Simulation summary

HSE06 gives BaLiCu2 (R3m) (remark: without LO-TO splitting) a top optical phonon of 318 cm⁻¹. HISS gives hexagonal Gd2O3 (-2.4% biaxial strain in the (10-10) plane) (remark: without LO-TO splitting) a top optical phonon of 508 cm⁻¹. As measured, unstrained Gd2O3 (Ia-3) has a highest zone-centre phonon of 569 cm⁻¹ (powder, Raman). rVV10 gives H4S3SeSr2 (Cm) (-1% uniaxial strain along [001]) (remark: without LO-TO splitting) a top optical phonon of 2575 cm⁻¹. r²SCAN gives Mg2Zn2S3Te (P3m1) (at 6 GPa) (remark: without LO-TO splitting) a top optical phonon of 447 cm⁻¹. HSE06 predicts that AlCaCuY (F-43m) (remark: without LO-TO splitting) has a top optical phonon of 242 cm⁻¹. r2SCAN+rVV10 gives S6SnZr2 (C2/m) (on the lattice of Zr2TiS6) (remark: without LO-TO splitting) a top optical phonon of 356 cm⁻¹. PET-MAD-S 1.6+D3(BJ) (machine-learned potential) predicts that Cu2SrTe2 (I4/mmm) (-2.4% uniaxial strain along [100]) (remark: without LO-TO splitting) has a top optical phonon of 156 cm⁻¹. PBEsol gives Cu2MgSe3SnTe (Cm) (remark: without LO-TO splitting) a top optical phonon of 286 cm⁻¹. PBEsol gives Bi5Ga3In2 (I-4m2) (+2.4% biaxial strain in the (100) plane, other dimensions held) (remark: without LO-TO splitting) a top optical phonon of 170 cm⁻¹. PBEsol gives AgCsRbSb (Ama2) (+3% biaxial strain in the (001) plane) (remark: without LO-TO splitting) a top optical phonon of 183 cm⁻¹. PBEsol predicts that Cu2LaO4Y (P-3m1) (remark: without LO-TO splitting) has a top optical phonon of 717 cm⁻¹. PBEsol predicts that CaGe2MgP4 (I-4) (remark: without LO-TO splitting) has a top optical phonon of 398 cm⁻¹.